First-principles data

At the DFT (r2SCAN) level, tetragonal CoNi₂Ga (space group P4/mmm, #123) (on the lattice of PtNi2Ga) shows a net spin moment of 0.58 μ_B/atom.

At the hybrid DFT (HSE06) level, trigonal CrTiSiC₃ (space group P3m1, #156) shows a net spin moment of 0.33 μ_B/atom.

According to r2SCAN+rVV10, tetragonal Tl₂MnSnTe₄ (space group I4̄2m, #121) has a net spin moment of 0.00 μ_B/atom.

According to DFT (r2SCAN), cubic Mn₃ZnC (space group Pm3̄m, #221) (-1.2% biaxial strain in the (110) plane) has a net spin moment of 1.94 μ_B/atom. In experiments on unstrained Mn3ZnC (cubic perovskite, Pm-3m), the saturation moment per atom is 0.942 μB (ferromagnetic cubic phase, extrapolated from 231 K).

At the MVS level, rhombohedral NaFe₂IO₆ (space group R3, #146) shows a net spin moment of 0.00 μ_B/atom.

At the HLE17 level, hexagonal TiVS₂Te₂ (space group P6̄m2, #187) (on the lattice of TiMoS2Te2) shows a net spin moment of 0.22 μ_B/atom.

According to DFT (PBEsol), orthorhombic Co₃In₂B₂ (space group Cmmm, #65) has a net spin moment of 0.02 μ_B/atom.

According to DFT (PBEsol), cubic NdNi₄Ag (space group F4̄3m, #216) has a net spin moment of 0.27 μ_B/atom.

According to DFT (LDA), MnIr3 (space group P4/mmm) (+2.25% biaxial strain in the (110) plane) (remark: not the ground state) has a net spin moment of 0.00 μ_B/atom.

According to DFT (PBEsol), tetragonal Mn₃FeAl₄ (space group P4/mmm, #123) (+1.5% biaxial strain in the (110) plane) has a net spin moment of 0.76 μ_B/atom.

At the DFT (r2SCAN) level, triclinic Nd₂W₂O₉ (space group P1̄, #2) shows a net spin moment of 0.46 μ_B/atom.

According to DFT (r2SCAN), tetragonal Ba₂VO₄ (space group I4/mmm, #139) has a net spin moment of 0.14 μ_B/atom.

At the DFT (r2SCAN) level, cubic MnCo₃Se₄ (space group P4̄3m, #215) (remark: doubtful) shows a net spin moment of 0.50 μ_B/atom.

According to SOGGA, cubic LiBa₂TiO₆ (space group Fm3̄m, #225) (remark: doubtful: a missing or small moment may come from starting with too little spin, or none) has a net spin moment of 0.00 μ_B/atom.

At the DFT (r2SCAN) level, Ba2LaRuO6 (space group R-3) (-0.75% biaxial strain in the (0001) plane) (remark: not the ground state) shows a net spin moment of 0.30 μ_B/atom.

According to DFT (PBEsol), orthorhombic Co₂MnNiB₂ (space group Fmm2, #42) has a net spin moment of 0.77 μ_B/atom.

At the DFT (LDA) level, monoclinic Mg₂V₂I₃Br₅ (space group Cm, #8) (remark: not the ground state) shows a net spin moment of 0.50 μ_B/atom.

According to hybrid DFT (HSE06), tetragonal CoNiCu₄ (space group P4/mmm, #123) has a net spin moment of 0.48 μ_B/atom.

At the optB88-vdW level, tetragonal NaLaVO₄ (space group P4/nmm, #129) (-2.25% uniaxial strain along [001], other dimensions held) (remark: not the ground state) shows a net spin moment of 0.12 μ_B/atom.

At the TM level, B2 MnPd (space group Pm-3m) (+2.4% biaxial strain in the (001) plane, other dimensions held) (remark: not the ground state) shows a net spin moment of 2.24 μ_B/atom.

At the DFT (r2SCAN) level, cubic Co₃Al (space group Fm3̄m, #225) shows a net spin moment of 1.23 μ_B/atom.

According to hybrid DFT (HSE06), L12 Fe₃Ge (-3% uniaxial strain along [111], other dimensions held) has a net spin moment of 2.12 μ_B/atom. Measurements on unstrained Fe3Ge (Pm-3m) find a net moment of 1.65 μB/atom (by magnetisation measurements).

At the AM05 level, trigonal Mn₂NiPt₉ (space group P3̄m1, #164) (+1.6% biaxial strain in the (0001) plane) shows a net spin moment of 0.79 μ_B/atom.

According to DFT (PBEsol), hexagonal CoB (space group P6₃/mmc, #194) (on the lattice of PtB) has a net spin moment of 0.00 μ_B/atom.